## TmHg$_2$Zn [Fm-3m, #225]
a learned potential, Reuss's bound at 300 K, on a structure that the potential relaxed and DFT didn't results
Reuss bulk modulus at 300 K by a learned potential: 73.9 GPa

## Ca$_2$Ga$_2$Te [R-3m, #166]
r2SCAN meta-GGA results
root-mean-square Fermi velocity: 5.29 10⁵ m/s
ratio of the middle to the lowest plasma frequency: 1.8

## CaEuSnCl$_6$ [P3m1, #156]
the free ion's multiplets results
free f ion's effective moment at 300 K: 7.9 μB

## rock-salt BaTe
HSE06 hybrid DFT results
volume: 43.8 Å³ per atom
measured: volume = 42.62 Å³/atom (diffraction)

## Li$_2$ZnI$_4$ [I-4, #82]
r2SCAN+rVV10 results
volume: 33.6 Å³ per atom
measured: Li2ZnI4 (Pnma): volume = 31.79 Å³/atom (diffraction)

## MgB$_2$O$_4$ [P2$_1$/c, #14]
HSE06 hybrid DFT results
theoretical least direct gap: 8.15 eV

## TlTaBr$_8$ [P-1, #2]
r2SCAN meta-GGA results
electronic permittivity: 5.10

## NaAgBi$_2$S$_4$ [P2/m, #10]
r2SCAN meta-GGA results
density: 6.12 g/cm³
energy above competing phases: 10 meV/atom
cohesive energy: 3.12 eV/atom

## Na$_3$SbO$_4$ [P2/c, #13]
r2SCAN+rVV10 results
volume: 12.0 Å³ per atom
measured: volume = 12.21 Å³/atom (diffraction)

## Ag$_2$InAlTe$_4$ [I-4, #82]
DD-r2SCANH with spin-orbit coupling results
excess of the least direct gap over the band gap by DD-r2SCANH: 0.00 eV

## La$_2$CuFeO$_6$ [I4/m, #87]
r2SCAN+U results
energy of formation: -2.60 eV per atom

## Ba$_3$Pt$_2$ [P4/mbm, #127]
r2SCAN meta-GGA results
volume: 32.8 Å³ per atom

## Li$_3$TlCl$_6$ [C2/m, #12]
r2SCAN+rVV10 results
energy of formation: -1.63 eV per atom

## anti-litharge CuI
HSE06+D3 results
energy of formation: -0.26 eV per atom
measured: CuI (F-43m): formation enthalpy = -67.8 kJ/mol (298.15 K)

## InMo$_6$S$_8$ Chevrel phase
r2SCAN meta-GGA results
root-mean-square Fermi velocity: 2.03 10⁵ m/s
ratio of the highest to the lowest plasma frequency: 1.36

## rock-salt HoP
r2SCAN meta-GGA results
remark: 4f levels left out
theoretical band gap: 0.00 eV

## Th$_2$SnTe [Fm-3m, #225]
r2SCAN meta-GGA results
density: 10.06 g/cm³
energy above competing phases: 126 meV/atom
cohesive energy: 5.20 eV/atom
states at Fermi level: 0.55 per eV per atom

## half-Heusler LuNiSb [F-43m, #216]
Boltzmann equation in r2SCAN results
mean lattice thermal conductivity in r2SCAN at 300 K: 11.3 W/(m K)
measured: thermal conductivity = 5.9 W/(m K) (polycrystal, 300 K, less the electrons' part, laser flash)

## LiMg$_2$Pt [Fm-3m, #225]
r2SCAN meta-GGA results
width of the hyperbolic range of photon energy: 0.00 eV
chroma C*: 11
lightness L*: 89
redness a*: -2
yellowness b*: 10
least plasma energy over polarisations: 6.92 eV

## HgCd [P6/mmm, #191], wavelength: 633, thickness: 10
r2SCAN, from the optical spectrum results
plasma energy of the free electrons: 6.72 eV

## CaLuRh4 [F-43m], wavelength: 633, thickness: 10
PBEsol, for the best-conducting or the mean polarisation results
energy of the lowest plasmon for the best-conducting or the mean polarisation: 9.74 eV

## YCu2 [P6/mmm]
r2SCAN meta-GGA results
volume: 18.2 Å³ per atom
measured: YCu2 (Imma): volume = 18.07 Å³/atom (diffraction)

## NaScS$_2$ [P6$_3$/mmc, #194]
HSE06 hybrid DFT results
theoretical band gap: 2.71 eV

## chalcopyrite NaPN2 [I-42d]
r2SCAN+rVV10 results
volume: 10.7 Å³ per atom
measured: volume = 10.78 Å³/atom (diffraction)

## MnCoCuGe$_2$ [Pmma, #51]
r2SCAN meta-GGA results
root-mean-square Fermi velocity: 3.94 10⁵ m/s

## AgPbBiSe3 [P3m1]
r2SCAN+rVV10 results
lowest optical vibration: 43 cm⁻¹
highest vibration at Γ, with the longitudinal shift: 169 cm⁻¹
frequency of Ag in step with its own copies: 67 cm⁻¹

## CaMgGe [Pnma, #62], element: Ge
a learned potential, harmonic, on a structure that the potential relaxed and DFT didn't results
lowest optical phonon at Γ (negative if imaginary) by a learned potential: 96 cm⁻¹
highest phonon at Γ without the LO shift by a learned potential: 273 cm⁻¹
lowest phonon among the waves that double the cell (negative if imaginary) by a learned potential: 66 cm⁻¹
most imaginary phonon (negative, or 0 if there is none) by a learned potential: 0 cm⁻¹
top of the phonon spectrum by a learned potential: 288 cm⁻¹
mean phonon frequency by a learned potential: 173 cm⁻¹

## LiIn$_2$Ga [P4/mmm, #123]
r2SCAN meta-GGA results
net moment: 0.00 μB per atom

## AuCa₂N [#63]
r2SCAN+rVV10 results
density: 6.24 g/cm³
energy above competing phases: -36 meV/atom
cohesive energy: 4.19 eV/atom
states at Fermi level: 0.08 per eV per atom

## SnOsS [Pmn2$_1$, #31]
GGA-PBEsol results
energy of formation: -0.22 eV per atom

## YPt$_2$ [Fd-3m, #227], compare: structure
RPBE against the same structure results
energy in RPBE above the lower structure in its try's report: 44 meV per atom

## Sc$_5$S$_6$ [C2/m, #12]
r2SCAN meta-GGA results
phonon-limited resistivity at 300 K along the best direction in r2SCAN: 24.34 μΩ cm
ratio of the highest to the lowest resistivity by direction in r2SCAN: 1.45
phonon-limited resistivity at 77 K by Ziman's formula in r2SCAN: 3.14 μΩ cm
rise of the phonon-limited resistivity with temperature at 300 K in r2SCAN: 0.387 % per K
Drude lifetime of the electrons at 300 K in r2SCAN: 9.3 fs
plasma energy in r2SCAN: 4.23 eV